GdKSeTe (R3m), biaxially strained by +1.5% in the (0001) plane by MACE-MPA-0+D3(BJ) (machine-learned potential) -> strain energy Es 2.975 meV atom⁻¹, average in-plane stress (tensile positive) 0.981 GPa
ReVSr2O6 (Fm-3m) by DFT (PBEsol) -> bulk modulus K 196 GPa
Ga5P2As3 (I-4m2), -0.8% biaxial strain in the (001) plane by DFT-LDA -> harmonic mean of the directional hole effective masses 0.138 m0, strain energy Es 1.261 meV atom⁻¹, average in-plane stress (tensile positive) -1.106 GPa
Bi3AsSe3 (R3m) by PBE0@PBE -> theoretical E_gap 2.2 eV
2H-WSe2 (P63/mmc), ε_[11-20] = +2%, uniaxial by CHGNet 0.3.0+D3(BJ) (machine-learned potential) (remark: without LO-TO splitting) -> maximum zone-center phonon frequency (no LO-TO splitting) 284 cm⁻¹; vs measured: unstrained WSe2 (P63/mmc): highest zone-centre phonon 310 cm⁻¹ (resonant Raman scattering)
Hf2ScKO6 (Pmm2) by MACE-MPA-0 (machine-learned potential) (remark: without LO-TO splitting) -> maximum zone-center phonon frequency (no LO-TO splitting) 764 cm⁻¹
Al3GaIn2N6 (Cm), biaxially strained by +0.75% in the (001) plane by DFT (PBEsol) -> harmonic mean of the directional hole effective masses 1.400 m0, strain energy Es 1.229 meV atom⁻¹, average in-plane stress (tensile positive) 2.269 GPa
HfSe2, sheet, +0.8% uniaxial strain in its plane, at right angles to a shortest lattice vector by DFT-LDA -> nearest-neighbor distance averaged over all atoms 2.636 angstrom, vertical height h between the lowest and highest atoms 3.110 angstrom, d_min(Se–first shell) 2.636 angstrom, d_max from Se to its first coordination shell 2.642 angstrom, transverse in-plane strain ε_trans -0.152 %